DFT results

The (210) facet of CrNiP [Pnma] was studied in RPBE, where its N adsorption energy (RPBE) equals 0.76 eV. Within r2SCAN, C15 HfMo₂ is found to have an average volume per atom of 17.9 Å³/atom. Measurements on it find a volume of 17.97 Å³/atom (diffraction). Within r²SCAN+U, FeIn₇V₈O₂₈ [C2] is found to have a magnetic moment of 0.30 μB per atom. The (21-30) surface of Rh3Cu2Sb [P-62m] was studied in r²SCAN+rVV10, where its specific surface energy equals 2.09 J/m2. Within r2SCAN, Sc(NH₃)Cl₃ [P-1] is found to have an E_form of -1.47 eV per atom. Within DD-RSH-CAM, SrZnO₂ [Pnma] is found to have a calculated fundamental gap at the DD-RSH-CAM level of 5.32 eV. Experimentally, SrZnO2 (Pnma) has a band gap of 3.95 eV (nanostructure, optical absorption edge). perovskite SrIrO3 [Pnma] was studied in r2SCAN, where its mass density equals 8.85 g/cm3, its formation energy ΔEcp relative to the most competing phases equals 51 meV atom⁻¹, its energy of cohesion equals 5.28 eV per atom and its total DOS at the Fermi energy equals 0.40 per eV per atom. ZnBeS₂ [R3m] was studied in HSE06, where its calculated Eg^dir equals 4.49 eV.